We ran PET-OMAD-S (machine-learned potential) on Ge2 Pt6 Si1 (P-6, #174) and found that its C44 is 73.14 GPa.
We ran DFT-PBEsol on Mg1 Te2 Zn1(11-20) surface (P3m1, #156) (6.6 Å slab) and found that its valence band maximum below the vacuum level is 5.6 eV.
When a two-dimensional (2D) nanosheet of Ga1 In1 Se2 (P63mc, #186) (N = 2 layers) is calculated with DFT (LDA), the calculated Eg (direct) is 1.181 eV.
When Hf3 N6 Nb2 Ti1 (C2/m, #12) is calculated with PET-OMAD-S (machine-learned potential), the V/N is 11 Å3/atom.
When anatase-type SnO2 is calculated with HSE06@PBE, the calculated band gap is 3.3 eV. In experiments on SnO2 (rutile, P42/mnm), the band gap is 3.5 eV.
When Mg3 O5 Zn2 (C2/m, #12) is calculated with MACE-MPA-0 (machine-learned potential), the V/N is 10 Å3/atom.
When As2 Sb2 Se3 Te3 (Cm, #8) is calculated with PBE+D3(BJ), the lattice constant a is 14.21 Å, the cell length b is 3.989 Å, the unit-cell parameter c is 9.533 Å, the calculated density is 6.266 g cm⁻³, the average distance from each atom to its closest neighbor is 2.672 Å and the β (conventional cell) is 96.26 degrees.
When the point defect Zn_Ga (6-fold site) in α-Ga4GeO8 (1-in-8 replacement) is calculated with DFT-PBEsol (remark: doubtful: it includes the strain energy of another functional's geometry), the energy of substitution is 3.2 eV.
We ran PET-MAD-S 1.6 (machine-learned potential) on Al1 Ga1 In4 N6 (Cm, #8) and found that its isotropic shear modulus μ (Hill approximation) is 73.61 GPa, its Hill Young's modulus EH is 191.1 GPa, its ω_max(Γ) of the simulation cell is 674.2 1/cm, its energy relative to the composition-weighted average of Al5GaN6 and In5GaN6 in their P31m forms is 3.225 meV atom⁻¹, its Poisson's ratio (Voigt–Reuss–Hill average) is 0.298 and its Vickers hardness (empirical model) is 11.12 GPa.
When Hf1 O4 Sn1(010) surface (Cmmm, #65) (10.2 Å slab) is calculated with DFT-PBEsol, the E_vac − E_CBM is 5.7 eV.
When the point defect Ga_Cd× in Cd2 Ga3 In1 O8 (R-3m, #166) (28 atoms per supercell) is calculated with DFT-PBE, the average displacement of first-nearest-neighbor atoms away from the defect site is -0.216 Å and the largest host-atom relaxation distance is 0.276 Å.
We ran PET-OMat-S (machine-learned potential) on Cd2 Se1 Te1(11-20) surface (P3m1, #156) (4.4 Å slab) and found that its surface energy γ is 0.2 J m-2.
When Fe1 Ni3(100) surface (I4/mmm, #139) (7.0 Å slab) is calculated with DFT-PBEsol, the surface energy γ is 2.7 J m-2.
We ran HSE06@PBE on Cd2 Te3 Zn1(11-20) surface (P3m1, #156) (9.2 Å slab) and found that its valence band maximum below the vacuum level is 5.8 eV.
When the point defect Cu_Au (next to 6 Ga and 3 Zn) in Au1 Ga1 Zn1 (P31m, #157) (1-in-9 replacement) is calculated with PET-OMat-S (machine-learned potential), the energy of substitution is 0.3 eV.
When Cd2 S1 Se1 (P3m1, #156) is calculated with PET-OMAD-S (machine-learned potential), the V/N is 26 Å3/atom.
We ran HSE06@PBE on a two-dimensional (2D) nanosheet of In1 S1 (P63/mmc, #194) (N = 2 layers) and found that its valence band maximum below the vacuum level is 6.6 eV.
We ran DFT-r2SCAN on Hf1 Nb1 O4(010) surface (Pmmn, #59) (3.6 Å slab) and found that its surface energy γ is 0.9 J m-2.
When Hf1 Ti1 W4 (F-43m, #216) is calculated with revPBE, the D(E) averaged from about 0.4 eV below to about 0.4 eV above EF is 0.476 states/eV per atom.
We ran DFT-PBE on Al2 In1 Sb3(11-20) surface (P3m1, #156) (4.5 Å slab) and found that its average distance from each atom to its closest neighbor is 2.682 Å, its distance between the top and bottom atomic planes of the slab is 3.130 Å and its shortest interatomic distance is 2.646 Å.
We ran PBE+D3(BJ) on a two-dimensional (2D) nanosheet of Hf1 O3 Te1 Zr1 (Pmm2, #25) (1L nanosheet) and found that its average distance from each atom to its closest neighbor is 2.177 Å, its thickness excluding van der Waals radii is 5.753 Å, its lattice constant a is 3.233 Å and its cell length b is 3.992 Å.
We ran DFT-PBEsol on orthorhombic Ag3Sn(100) surface (9.6 Å slab) and found that its average distance from each atom to its closest neighbor is 2.902 Å, its distance between the top and bottom atomic planes of the slab is 7.299 Å and its shortest interatomic distance is 2.884 Å.
We ran DFT-PBE on Ge1 Ni1 Pd1(100) surface (P4/nmm, #129) (9.1 Å slab) and found that its D(E) averaged from about 0.2 eV below to about 0.2 eV above EF is 0.379 states/eV per atom.
When a neutral Sn vacancy (site 5 of 5) in Sn5Si7 (P3m1) (36-atom cell, Sn-rich) is calculated with SevenNet-l3i5 (machine-learned potential), the formation enthalpy is 2.4 eV.
We ran DFT-PBE on C6 Ta5 W1(010) surface (Cmmm, #65) (6.7 Å slab) and found that its D(E) averaged from about 0.2 eV below to about 0.2 eV above EF is 0.433 states/eV per atom.
We ran DFT-r2SCAN on the point defect Mo_W in Ta1 W1 (Cmmm, #65) (dopant: Mo, 6.25%) and found that its lattice constant a is 3.221 Å, its cell length b is 4.636 Å, its unit-cell parameter c is 4.511 Å, its ⟨d⟩ from the doped site to its 8 NNs is 2.792 Å and its relative change in volume per atom is -0.029 %.
We ran DFT-PBE on Mo2 Re1 (Fmmm, #69) and found that its D(E) averaged from about 0.2 eV below to about 0.2 eV above EF is 0.890 states/eV per atom and its average electron speed at the Fermi level is 6.450 10⁵ m/s.
We ran DFT-r2SCAN on C1 Ge1 Si1 Sn1 (Cm, #8) and found that its mean nearest-neighbour (NN) distance of germanium for a coordination number of 4 is 2.450 Å.
We ran DFT-r2SCAN on a two-dimensional (2D) nanosheet of Pb2 S1 Se1 (remark: doubtful) and found that its valence band maximum below the vacuum level is 4.5 eV.
We ran vdW-DF-cx on B27 TiSi(100) surface (6.5 Å slab) (remark: doubtful) and found that its D(E) averaged from about 0.2 eV below to about 0.2 eV above EF is 0.582 states/eV per atom.
When a two-dimensional (2D) nanosheet of Se4 Ti1 Zr1 (P2/m, #10) (N = 3 layers) is calculated with vdW-DF-cx, the vacuum work function is 5.5 eV.
When alpha-Sn (Fd-3m) is calculated with DFT-PBE, the V/N is 37 Å3/atom. In experiments on Sn (Fd-3m), the volume is 34.19 Å³/atom (diffraction).